| Crystal | Symmetry | Case | Method | Remark | Calculated energy band gap [eV] | measured |
|---|---|---|---|---|---|---|
| CdGe3C2 | P3m1 | - | hybrid DFT (HSE06) | - | 0.00 | - |
| ordered PbS0.25Se0.5Te0.25 | I-4m2, No. 119 | - | hybrid DFT (HSE06) | - | 0.58 | - |
| PtTaS2Se2 | C2/m, No. 12 | same cell size and shape as HfTaS2Se2 | HSE06+D3(BJ) | - | 0.00 | - |
| SbNO2F6 | Cmmm, No. 65 | - | HSE06+D3(BJ) | - | 5.87 | - |
| φ-AgIn2 | - | -0.75% [001] uniaxial strain | DFT (r2SCAN) | - | 0.00 | unstrained AgIn2 (C16, I4/mcm): band gap 0 eV (a metal, no gap) |
| Ir4Pt5 | I4/mmm | - | SOGGA11 | - | 0.00 | - |
| Hf2Cu6C | Fm-3m, No. 225 | - | hybrid DFT (HSE06) | - | 0.00 | - |
| PdF2-type NiF2 | Pa-3 | spins parallel | DD-RSH-CAM | - | 9.01 | NiF2 (P42/mnm): band gap 9.0 eV |
| La3CuPbS7 | P63 | - | hybrid DFT (HSE06) | - | 1.83 | - |
| MnGa4 | Im-3m | +3% shear strain between [110] and [001] | DFT-PBEsol | not the ground state | 0.00 | unstrained MnGa4 (Im-3m): band gap 0 eV (a metal, no gap) |
| PbSiN2 | I-42d, No. 122 | - | HSE12 | - | 1.21 | - |
| ordered Hf0.2Ti0.8S2 | P-3m1, No. 164 | (0001) biaxial strain, ε = +1.5% | HSE06+D3(BJ) | - | 0.89 | - |
| K2Li2HfS4 | C2/m, No. 12 | - | GAM | - | 1.72 | - |
| Hf4Zn2Cd5 | P2/m, No. 10 | same cell size and shape as Hf4Zn2In5 | HISS | - | 0.00 | - |
| δ-AuSn | P63/mmc | - | HISS+SOC | - | 0.00 | band gap 0 eV (B8_1, a metal, no gap) |
| MgCo6GaC2 | Fm-3m | +1.5% uniaxial strain along [111] | BEEF-vdW | - | 0.00 | - |
| Cs3Cl2Br | P-6m2, No. 187 | +0.8% [0001] uniaxial strain | DFT-PBEsol | - | 4.42 | - |
| FeMnSe3 | Cmc21, No. 36 | - | hybrid DFT (HSE06) | - | 0.00 | - |
| NaMgYI6 | P312, No. 149 | - | DD-r2SCANH | - | 4.92 | - |
| BiCrCl6 | C2, No. 5 | up-up-down magnetic order | SOGGA | - | 1.51 | - |
| SnSi2O6 | C2 | on the lattice of Si2GeO6 | HSEsol | - | 5.12 | - |
| AuAgF5 | P-1, No. 2 | - | DFT-PBEsol | - | 0.00 | - |
| famatinite-type In0.75Ga0.25As | I-42m, No. 121 | - | DFT (r2SCAN) | - | 0.22 | In0.75Ga0.25As (alloy, F-43m): band gap 0.57 eV (13 K, photoluminescence) |
| Cs2Ba2PAs | P4mm | - | AM05 | - | 0.95 | - |